According to r²SCAN, KLiZnO2 in C2/m has a clamped-ion permittivity ε_∞ computed with the r2SCAN functional of 3.20.
At the r²SCAN level, ordered BeGe0.5Si0.5P2 in I-4, No. 82 shows a clamped-ion permittivity ε_∞ computed with the r2SCAN functional of 9.15.
According to r²SCAN, orthorhombic CaTiO3 in Pnma has a clamped-ion permittivity ε_∞ computed with the r2SCAN functional of 5.64. Measurements on it find an electronic permittivity of 6 (from n squared).
At the r²SCAN level, K3Nb(O2)4 (potassium tetraperoxoniobate) in I-42m, No. 121 shows a clamped-ion permittivity ε_∞ computed with the r2SCAN functional of 2.67.
At the r²SCAN level, HfO2 in Pbcn shows a clamped-ion permittivity ε_∞ computed with the r2SCAN functional of 4.38. Experimentally, HfO2 (phase not stated) has an electronic permittivity of 4 (refractive index squared).
According to r²SCAN, ErYAl2O6 in Pmc21, No. 26 has a clamped-ion permittivity ε_∞ computed with the r2SCAN functional of 3.81.
At the r²SCAN level, BaTe3O8 in P42/m shows a clamped-ion permittivity ε_∞ computed with the r2SCAN functional of 4.75.
According to r²SCAN, Cs2S3 (dicesium trisulfide) in Cmc21, No. 36 has a clamped-ion permittivity ε_∞ computed with the r2SCAN functional of 3.70.
At the r²SCAN level, La4O4Se3 in Amm2, No. 38 shows a clamped-ion permittivity ε_∞ computed with the r2SCAN functional of 7.27.
According to r²SCAN, Ca2SnO4 (calcium orthostannate) in Pbam, No. 55 has a clamped-ion permittivity ε_∞ computed with the r2SCAN functional of 3.66.
According to r²SCAN, HfS2 (hafnium disulphide) in P-3m1, No. 164 has a clamped-ion permittivity ε_∞ computed with the r2SCAN functional of 6.96. Experiment gives it an electronic permittivity of 6.2 (in the basal plane).
According to r²SCAN, defect chalcopyrite zinc gallium telluride in I-4, No. 82 has a clamped-ion permittivity ε_∞ computed with the r2SCAN functional of 9.07.
At the r²SCAN level, tetragonal strontium molybdate shows a clamped-ion permittivity ε_∞ computed with the r2SCAN functional of 3.46.
According to r²SCAN, LaBN2 in P-1 has a clamped-ion permittivity ε_∞ computed with the r2SCAN functional of 6.25.
At the r²SCAN level, NaPr3Ge4O13 in P-1, No. 2 shows a clamped-ion permittivity ε_∞ computed with the r2SCAN functional of 3.53.
According to r²SCAN, Sc2SnO5 in Amm2, No. 38 has a clamped-ion permittivity ε_∞ computed with the r2SCAN functional of 3.87.
According to r²SCAN, Zn2TaN3 in Cmc21, No. 36 has a clamped-ion permittivity ε_∞ computed with the r2SCAN functional of 6.35.
At the r²SCAN level, ordered ZnSnAs0.5P1.5 in C2, No. 5 shows a clamped-ion permittivity ε_∞ computed with the r2SCAN functional of 11.18.
At the r²SCAN level, ordered Mg0.5Cd0.5GeP2 in I-4, No. 82 shows a clamped-ion permittivity ε_∞ computed with the r2SCAN functional of 9.51.
According to r²SCAN, Ho3ScO6 in R-3, No. 148 has a clamped-ion permittivity ε_∞ computed with the r2SCAN functional of 3.87.
According to r²SCAN, imiterite (Ag2HgS2) has a clamped-ion permittivity ε_∞ computed with the r2SCAN functional of 9.25.
According to r²SCAN, langbeinite-type K2Mg2Be3F12 has a clamped-ion permittivity ε_∞ computed with the r2SCAN functional of 1.86.
According to r²SCAN, monazite-type bismuth(III) phosphate in P21/c, No. 14 has a clamped-ion permittivity ε_∞ computed with the r2SCAN functional of 4.18.
At the r²SCAN level, Y2(CN2)3 (yttrium carbodiimide) in R-3c, No. 167 shows a clamped-ion permittivity ε_∞ computed with the r2SCAN functional of 3.50.
According to r²SCAN, ZnBeSi2N4 in I-4, No. 82 has a clamped-ion permittivity ε_∞ computed with the r2SCAN functional of 4.61.
According to r²SCAN, CaAs2O6 in P-31m, No. 162 has a clamped-ion permittivity ε_∞ computed with the r2SCAN functional of 3.36.
According to r²SCAN, Cs2Se5 in P212121 has a clamped-ion permittivity ε_∞ computed with the r2SCAN functional of 5.19.
According to r²SCAN, ordered Hg0.5Zn0.5Se in I-42d, No. 122 has a clamped-ion permittivity ε_∞ computed with the r2SCAN functional of 8.96.
At the r²SCAN level, cubic Y2O3 in Ia-3 shows a clamped-ion permittivity ε_∞ computed with the r2SCAN functional of 3.75. Experiment gives it an electronic permittivity of 3.72 (square of refractive index).
According to r²SCAN, Ga2Al4O9 in P-3c1, No. 165 has a clamped-ion permittivity ε_∞ computed with the r2SCAN functional of 3.35.
At the r²SCAN level, Nb3TeI7 in P3m1, No. 156 shows a clamped-ion permittivity ε_∞ computed with the r2SCAN functional of 8.49.
According to r²SCAN, NaGeN in P63mc, No. 186 has a clamped-ion permittivity ε_∞ computed with the r2SCAN functional of 6.30.